Computed values

Q: What does r²SCAN give for the O interstitial (O<sub>i</sub>) in CoNi<sub>7</sub>Si<sub>8</sub> (space group P-1)?
A: The O–host binding energy for a single guest atom is 0.14 eV, the excess volume of the cell with one added O atom over the pristine cell is 11.8 Å³ and the O-induced change in net cell magnetic moment (one atom added) is 0.00 Bohr magnetons.

Task: estimate the r²SCAN result for GaSe2 (space group P-1).
Answer: shear modulus G 10 GPa and E 26 GPa

Q: What does HSE06 give for Mg<sub>16</sub>Cr<sub>7</sub>PN<sub>24</sub> (space group Pm)?
A: The calculated energy band gap is 1.82 eV.

Task: estimate the r²SCAN result for ScPd<sub>3</sub>Sn (space group Cmcm).
Answer: net magnetic moment μ 0.00 μB per atom

Task: estimate the r2SCAN+rVV10 result for the neutral Ge vacancy (VGe) in In<sub>2</sub>GeSe (space group I-42d) (germanium-rich environment).
Answer: ΔE<sub>f</sub> 2.09 eV

Task: estimate the r²SCAN result for interstitial He in NiCuAl (space group P-3m1).
Answer: excess volume of the cell with one added He atom over the pristine cell 10.7 Å³ and He-induced change in net cell magnetic moment (one atom added) 0.00 Bohr magnetons

Q: What does r²SCAN give for Ba<sub>2</sub>Sc<sub>2</sub>O<sub>5</sub> (space group Ima2)?
A: The r2SCAN electronic dielectric constant is 3.98.

Q: What does r²SCAN give for Al<sub>5</sub>C<sub>3</sub>N (space group P6<sub>3</sub>mc)?
A: The V/N is 11.3 Å^3/atom.
When it is measured, the volume is 11.22 Å³/atom (diffraction).